compound & symmetry & case & theory & remark & result & measured \\
\hline
TaHfN(110) surface & P4/nmm, tetragonal & - & GGA-PBEsol & - & work function 3.89 eV & - \\
Ti15CrN16 & Im-3m, cubic & - & GGA-PBEsol & - & volume 9.2 Å³/atom & - \\
TlNi6Y12(321) surface & Im-3, cubic & - & r²SCAN & - & surface energy 1.20 J/m2 & - \\
CuZr2Si2 & C2/m, monoclinic & - & r2SCAN+rVV10 & - & shear modulus 100 GPa; Young's modulus 247 GPa & - \\
GeAs2 (germanium diarsenide) & Pbam, orthorhombic & - & HSE06+D3 & - & energy of formation -0.04 eV/atom & - \\
Bi2Ge3O9 & P63/m, hexagonal & - & HSE06 (on a learned potential's structures, which DFT didn't relax again where its forces were small, with any size correction from that potential's own relaxations, and in HSE06's lattice) & - & migration barrier for interstitial Cu along the easiest path, by HSE06 0.364 eV & - \\
VTi5C6 & C2/m, monoclinic & - & r²SCAN & - & bulk modulus 273 GPa & - \\
fergusonite-type samarium orthotantalate & - & - & r²SCAN & - & volume 12.9 Å³/atom & - \\
NbTb3O7 & Cmcm, orthorhombic & - & HSE & 4f levels left out & theoretical band gap 4.27 eV & - \\
rhombohedral dibismuth tritelluride & R-3m, rhombohedral & - & HSE & - & band gap of a free layer in HSE06 1.52 eV & - \\
rock-salt TiC & Fm-3m & no spin & r2SCAN+rVV10 & - & energy of formation -1.01 eV/atom & TiC (Fm-3m): formation enthalpy = -0.954 eV/atom (298.15 K, oxygen bomb calorimetry) \\
ScHf3N4 & Pm-3m & dilute F solute & r²SCAN & - & heat of solution of F on N's site -2.59 eV; heat of solution of F on N's site at saturation 2.70 eV; change of volume by one atom of F on N's site 3.7 Å³ & - \\
Sr2PbO4 (strontium orthoplumbate) & Pbam, orthorhombic & - & HSE06 with spin-orbit coupling where it matters, over all directions & - & mean electron mass 0.40 m_e & - \\
α-germanium(II) sulfide & - & - & HSE & - & theoretical least direct gap 1.79 eV; theoretical band gap with spin-orbit coupling 1.65 eV & smallest direct gap = 1.6 eV (single crystal, room-temperature absorption), band gap = 1.65 eV (orthorhombic, direct) \\
Co4Fe3(110) surface & I4/mmm, tetragonal & - & r²SCAN & - & adsorption energy of H by r2SCAN -0.68 eV; adsorption energy of CH3 by r2SCAN 0.23 eV; adsorption energy of H less that of CH3 by r2SCAN -0.91 eV & - \\
Ag2CaS2 & P-3m1, trigonal & - & r²SCAN & - & shear modulus 29 GPa; Young's modulus 76 GPa & - \\
Zn2Pd3Sc & Cmmm, orthorhombic & neutral Pd vacancy defect (VPd), Pd-rich growth conditions & r²SCAN & - & defect formation energy 1.89 eV & - \\
Hf3Ge2 & P4/mbm & - & r²SCAN & - & net moment 0.00 μB/atom & - \\
Al8Mn4Sc & I4/mmm, tetragonal & - & r²SCAN & - & mean energy of a set of vacancies 1.91 eV & - \\
ZrGeSi & Cmcm & - & r²SCAN & - & energy of formation -0.63 eV/atom & - \\
WLa6O12(3-1-21) surface & R-3, rhombohedral & - & r²SCAN & - & surface energy 0.71 J/m2 & - \\
GdSeI & Pmmn & - & r²SCAN & - & net moment 0.00 μB/atom & - \\
Co4Ti3Mg(11-20) surface & R-3m, rhombohedral & - & r²SCAN & on (11−20), N next to Co and Ti, H to Co & barrier to splitting adsorbed NH3 in r2SCAN 0.72 eV; transition-state energy for splitting NH3 in r2SCAN -0.352 eV & - \\
caesium silver bismuth chloride double perovskite & Fm-3m, cubic & - & r2SCAN+rVV10 & - & shear modulus 12 GPa; Young's modulus 32 GPa & - \\
InZr2Sc & P4/mmm, tetragonal & - & GGA-PBEsol & - & net moment 0.00 μB/atom & - \\
NbBi24Sb7S48 & P1, triclinic & spin-unpolarized & r2SCAN+rVV10 & - & energy of formation -0.39 eV/atom & - \\
AlFe6Ge & P4/mmm, tetragonal & - & r²SCAN & - & energy of formation -0.13 eV/atom & - \\
Os2Ho(10-12) surface & P63/mmc, hexagonal & - & r²SCAN & - & surface energy 2.26 J/m2 & - \\
CuTb4S3 & Cmmm, orthorhombic & - & r²SCAN & - & density 7.58 g/cm³; energy above competing phases 33 meV/atom; states at Fermi level 0.63 per eV per atom & - \\
Tl2HgSnTe4 & I-42m & (110) surface & r2SCAN+rVV10 & may be polar & surface energy 0.53 J/m2 & - \\
W5Nb5Ta2 & C2/m, monoclinic & - & r²SCAN & - & energy of formation -0.05 eV/atom & - \\
Al3Zr10Sb3 & Fmm2, orthorhombic & - & r²SCAN & - & energy of formation -0.55 eV/atom & - \\